DFT results

Q: What does rev-vdW-DF2 give for monoclinic PtP2SnSe6 [C2] (-1% uniaxial strain along [001])?
A: The unit-cell parameter a is 6.655 Å, the lattice constant b is 11.56 Å, the c lattice constant is 6.968 Å, the volumetric mass density is 5.431 g cm⁻³, the avg. NN distance rNN is 2.307 Å and the minimum first-shell distance around Sn is 2.859 Å.

Q: What does GGA-PBEsol give for marcasite-type iron diphosphide [Pnnm]?
A: The unit-cell parameter a is 4.923 Å, the lattice constant b is 5.584 Å, the c lattice constant is 2.684 Å, the volumetric mass density is 5.301 g cm⁻³, the avg. NN distance rNN is 2.215 Å and the minimum first-shell distance around Fe is 2.215 Å.
When FeP2 (Pnnm) is measured, a = 4.99 Å (oP6, on the paper's own axes) and the density is 5.07 g/cm³ (X-ray).

Task: estimate the GGA-PBEsol result for m-lanthanum niobate (-0.5% biaxial strain in the (010) plane).
Answer: unit-cell parameter a 7.212 Å, lattice constant b 11.48 Å, c lattice constant 5.132 Å, volumetric mass density 6.054 g cm⁻³, avg. NN distance rNN 1.972 Å and minimum first-shell distance around Nb 1.855 Å
Measurements on LaNbO4 (monoclinic fergusonite, C2/c) find a = 5.558, b = 11.529, c = 5.201 Å (300 K, I2/a setting, powder XRD, on the paper's own axes). Measurements on unstrained LaNbO4 (monoclinic, C2/c) find a density of 5.906 g/cm³ (powder, X-ray density, XRD unit cell).

Task: estimate the GGA-PBEsol result for Cd2Hg2Se3Te [Pm].
Answer: unit-cell parameter a 7.171 Å, lattice constant b 4.389 Å, c lattice constant 7.597 Å, volumetric mass density 6.880 g cm⁻³, avg. NN distance rNN 2.666 Å and conventional unit-cell parameter β 90.02 °